| compound | symmetry | case | observed | theory | remark | result |
|---|---|---|---|---|---|---|
| Ti3ZrBi2P2 | P-6m2 | P3m1 order with 23% unlike pairs | - | PET-OMat-S (machine-learned potential) | - | shear modulus (VRH average) 53.54 GPa; Hill Young's modulus E_H 136.5 GPa; Γ-point frequency of the computational cell's topmost phonon branch 392.2 1/cm; Poisson's ratio from the Hill-averaged bulk and shear moduli 0.275; longitudinal sound velocity v_l (polycrystalline) 4.800 km s⁻¹; polycrystalline transverse sound velocity 2.674 km s⁻¹ |
| Sc2SeTe2 | R-3m | - | - | r2SCAN+rVV10 | - | shear modulus (VRH average) 21.79 GPa; Hill Young's modulus E_H 53.47 GPa; C11 88.34 GPa; C12 20.96 GPa; C13 12.38 GPa |
| GaMgSScSe2Te | P1, triclinic | - | - | HSE06 | - | conduction-band effective mass 0.58 m0 |
| intermetallic YLu2Sc3Pd6 | Immm, orthorhombic | +1% uniaxial strain along [001], other dimensions held | - | PET-OMat-S (machine-learned potential) | - | energy relative to the unstrained structure 0.847 meV per atom; uniaxial normal stress (compression negative) 1.362 GPa |
| ordered In0.125Ga0.875Se0.875S0.125 | P3m1, trigonal | at 1.5 GPa | - | r2SCAN+D3(BJ) | - | lattice parameter a 3.732 Å; lattice constant c 31.36 Å; ρ 5.214 g/cm³; mean nearest-neighbour (NN) spacing 2.443 Å; minimum distance from Ga to its nearest neighbors 2.369 Å; distance from Ga to its farthest first-shell neighbor 2.589 Å |
| LaMnO6Sb | P312, trigonal | +2% biaxial strain in the (0001) plane, other dimensions held | - | PBEsol+DMFT | - | theoretical E_gap 2.3 eV |
| PbSSe2Zn2 | P3m1, trigonal | - | - | r2SCANh | - | theoretical E_g (direct) 1.462 eV |
| Bi2GeSe4 | R-3m, rhombohedral | +1.6% biaxial strain in the (0001) plane, other dimensions held | - | PBEsol | - | density of states N(E) averaged over approximately E_F ± 0.2 eV 0.462 states/eV per atom; energy relative to the unstrained structure 4.192 meV per atom; avg. in-plane stress (+ = tension) 1.565 GPa |
| PuSb (plutonium antimonide) | Fm-3m, cubic | +1.5% biaxial strain in the (001) plane | unstrained PuSb (Fm-3m): volume 30.39 Å³/atom (diffraction) | SevenNet-0 (machine-learned potential) | - | average volume per atom 31 A^3/atom |
| VAlO3 (vanadium aluminum oxide) | P6_3/mmc, hexagonal | spins parallel | - | HSE06 | - | magnetization M 0.4 μ_B/atom |
| As2F2FeO8V | P-1, triclinic | - | - | GAM | - | magnetization M 0.4 μ_B/atom |
| Sr2CoVO6 (strontium cobalt vanadium oxide) | Fm-3m, cubic | - | - | HSE06 | - | average volume per atom 11 A^3/atom |
| Y2BiO2 (yttrium bismuth oxide) | I4/mmm, tetragonal | +3.6% uniaxial strain along [100] | - | MACE-MPA-0 (machine-learned potential) | - | energy relative to the unstrained structure 5.439 meV per atom; uniaxial normal stress (compression negative) 2.466 GPa |
| V5S4 (vanadium sulfide) | I4/m, tetragonal | +1.2% biaxial strain in the (100) plane | - | r2SCAN | - | density of states N(E) averaged over approximately E_F ± 0.2 eV 0.622 states/eV per atom; energy relative to the unstrained structure 2.888 meV per atom; avg. in-plane stress (+ = tension) 2.658 GPa |
| PtPd5As (platinum palladium arsenide) | P4/mmm, tetragonal | - | - | PBEsol | - | ΔH_f -0.2 eV atom⁻¹ |
| ordered InP0.875Sb0.125 | P-4m2, tetragonal | - | - | LDA | - | theoretical E_gap 0.2 eV |
| AgAu5In4Sb4 (silver gold indium antimonide) | P-1, triclinic | +1.5% biaxial strain in the (100) plane | - | r2SCAN | - | density of states N(E) averaged over approximately E_F ± 0.4 eV 0.372 states/eV per atom; energy relative to the unstrained structure 3.159 meV per atom; avg. in-plane stress (+ = tension) 1.344 GPa |
| TiW5Al2 | P-4m2 | - | - | SevenNet-l3i5 (machine-learned potential) | without LO-TO splitting | ω_max(Γ) 360 1/cm |
| Sc3C2 (scandium carbide) | R-3m, rhombohedral | at 5 GPa | - | PBEsol | - | average volume per atom 15 A^3/atom |
| YAlCl6 | C2 | -1% biaxial strain in the (001) plane | - | rev-vdW-DF2 | doubtful | reciprocal of the direction-averaged inverse hole effective mass 1.770 m0 |
| chalcopyrite AgAlSe2 | - | -0.5% biaxial strain in the (001) plane | - | r2SCAN | - | energy relative to the unstrained structure 0.214 meV per atom; avg. in-plane stress (+ = tension) -0.275 GPa |
| Ca3FeNb2O9 (calcium iron niobium oxide) | P-3m1, trigonal | at 12 GPa | - | PBEsol | doubtful: the cells may be in different spin or electronic states, so their differences needn't come from the stated change | theoretical E_g (direct) 0.966 eV |
| ordered BiInSe1.5Te1.5 | R3m, rhombohedral | - | - | mBEEF | - | theoretical E_g (direct) 0.846 eV |
| Br6HgSbTl | P312, trigonal | - | - | PBEsol | - | bulk modulus K 16 GPa |